{"compound": "Al2CaS4", "space_group": "R-3m, No. 166", "method": "PBEsol+D3(BJ)", "computed band gap [eV]": 1.72, "experiment": "Al2CaS4 (Fddd): band gap = 4.83 eV (single crystal, 13 K, optical absorption)"}
{"compound": "Al3Ga2InSb6", "space_group": "P3m1, No. 156", "system": "-1% biaxial strain in the (11-20) plane", "method": "AM05", "remark": "doubtful: the gap is so narrow that the bands may be crossed or inverted", "computed band gap [eV]": 0.05}
{"compound": "Ta2Pb3O8", "space_group": "R-3m, No. 166", "method": "mBEEF", "computed band gap [eV]": 3.46}
{"compound": "InTl3Ba4Sb4", "space_group": "Cm, No. 8", "method": "LDA", "computed band gap [eV]": 0.70}
{"compound": "TiLi2Na2O4", "space_group": "C2/m, No. 12", "system": "on the lattice of Na2Li2HfO4", "method": "LDA", "computed band gap [eV]": 2.68}
{"compound": "SnW2P", "space_group": "P4mm, No. 99", "method": "HSE", "computed band gap [eV]": 0.00}
{"compound": "Cd4TeSe3", "space_group": "P-43m, No. 215", "method": "HSE", "computed band gap [eV]": 1.40}
{"compound": "KNa2Au3SbAs", "space_group": "R3m", "method": "SOGGA", "computed band gap [eV]": 0.00}
{"compound": "pyrite-type PtN2", "system": "+1.5% uniaxial strain along [001]", "method": "r²SCAN", "computed band gap [eV]": 1.51}
{"compound": "Ba2IrO3", "space_group": "Immm", "method": "GGA-PBEsol", "computed band gap [eV]": 0.00}
{"compound": "PdCo3Ni2", "space_group": "P-6m2, No. 187", "system": "-1% biaxial strain in the (11-20) plane", "method": "HISS", "remark": "doubtful: the cell isn't fully relaxed", "computed band gap [eV]": 0.00}
{"compound": "GaFeRhCo", "space_group": "Pmmm, No. 47", "method": "HSE", "computed band gap [eV]": 0.00}
{"compound": "zinc blende ZnS", "space_group": "F-43m, No. 216", "system": "+2.25% shear strain between [110] and [001]", "method": "HSE", "computed band gap [eV]": 3.23, "experiment": "unstrained ZnS (sphalerite, F-43m): band gap = 3.6 eV"}
{"compound": "MgNb2Ni3", "space_group": "P4/mmm", "system": "-0.8% biaxial strain in the (001) plane", "method": "HSEsol", "computed band gap [eV]": 0.00}
{"compound": "In2CuZr", "space_group": "P4/mmm, No. 123", "system": "on the lattice of ZrAgIn2", "method": "HSE", "computed band gap [eV]": 0.00}
{"compound": "kesterite ZnCu2GeTe4", "system": "+1% uniaxial strain along [100]", "method": "HISS+SOC", "computed band gap [eV]": 0.76}
{"compound": "Ge2LaNbO6", "space_group": "R3, No. 146", "method": "r²SCAN", "computed band gap [eV]": 2.69}
{"compound": "CdMg3Te4", "space_group": "P-43m, No. 215", "system": "-1% uniaxial strain along [111]", "method": "DD-r2SCANH", "computed band gap [eV]": 3.15, "experiment": "CdMg3Te4 (alloy, F-43m): band gap = 2.8 eV (film)"}
{"compound": "Zn3PbTeSSe2", "space_group": "Cm, No. 8", "method": "LDA", "computed band gap [eV]": 1.02}
{"compound": "Ga2In2S3Se", "space_group": "P3m1, No. 156", "system": "at 3 GPa", "method": "TASK", "computed band gap [eV]": 2.04}
{"compound": "CaFe2Si2", "space_group": "I4/mmm", "system": "-1% uniaxial strain along [100]", "method": "r²SCAN", "computed band gap [eV]": 0.00}
{"compound": "SnSi5", "space_group": "I-4m2, No. 119", "system": "+3% uniaxial strain along [001]", "method": "GGA-PBEsol", "remark": "doubtful: the gap is so narrow that the bands may be crossed or inverted", "computed band gap [eV]": 0.13}
{"compound": "HgCuAgSiTe4", "space_group": "I-4, No. 82", "method": "HSEsol", "computed band gap [eV]": 0.73}
{"compound": "AlGaN2", "space_group": "Pmmn, No. 59", "system": "at 4 GPa", "method": "HSE", "computed band gap [eV]": 3.64}